DFT results

At the hybrid DFT (HSE06) level, Ca5VO6 (C2/m, #12) (+1% uniaxial strain along [010]) (remark: not the ground state) shows a unit-cell parameter a of 5.759 Å, a b-axis length of 10.10 Å, a c lattice constant of 5.750 Å, a theoretical density of 3.661 g/cc, an average nearest-neighbor distance ⟨d_NN⟩ of 2.311 Å and a minimum first-shell distance around V of 2.268 Å.

According to DFT-PBEsol, Hg2Ag3 (C2/m) (remark: without LO-TO splitting) has an ω_max(Γ) of 130 cm-1.

At the DFT-PBEsol level, Ca3AlGaAs4 (C2, #5) (remark: doubtful) shows a low-frequency dielectric constant of 21.

According to PET-OMat-S (machine-learned potential), Ca2Cu3Ga (Cm) has a cell volume per atom of 19 A^3/atom.

At the GW (G0W0 from r2SCAN) level, KRhS2 (R-3m, #166) shows a calculated direct band gap of 0.676 eV.

At the DFT (r2SCAN) level, Al3PAsSb (P3m1, #156) shows a unit-cell parameter a of 4.080 Å, a c lattice constant of 10.04 Å, a theoretical density of 3.542 g/cc and an average nearest-neighbor distance ⟨d_NN⟩ of 2.455 Å.

At the DFT (LDA) level, Na2TiO3 (Imm2, #44) shows a calculated direct band gap of 3.497 eV.

At the B3PW91 level, CdSiPBi (I212121, #24) (remark: doubtful: the run may have ended in a false, metastable or unconverged electronic or spin state) shows a calculated E_g of 0.1 eV.

According to DFT-PBEsol, AgAl4 (C2/m, #12) has a N(E) within ~0.2 eV of E_F of 0.349 states/eV per atom, an orientationally averaged unscreened plasma frequency of 9.011 eV and a direction-averaged ρλ of 7.665 10⁻¹⁶ Ω m².

When Bi2OS2 (P4/nmm) is measured, the band gap is 0.99 eV (tetragonal layered, CeOBiS2 type, powder, diffuse reflectance). At the DSH+SOC level, Bi2OS2 (P4/nmm, #129) shows a calculated direct band gap of 0.558 eV.

According to MACE-MPA-0 (machine-learned potential), CuTiP2 (P4/nmm, #129) has a ΔH_f of -0.6 eV per atom.

At the DFT (r2SCAN) level, PbGe8Si3 (P3m1, #156) (+1.5% shear strain between [1-100] and [11-20]) (remark: without LO-TO splitting) shows an ω_max(Γ) of 390 cm-1.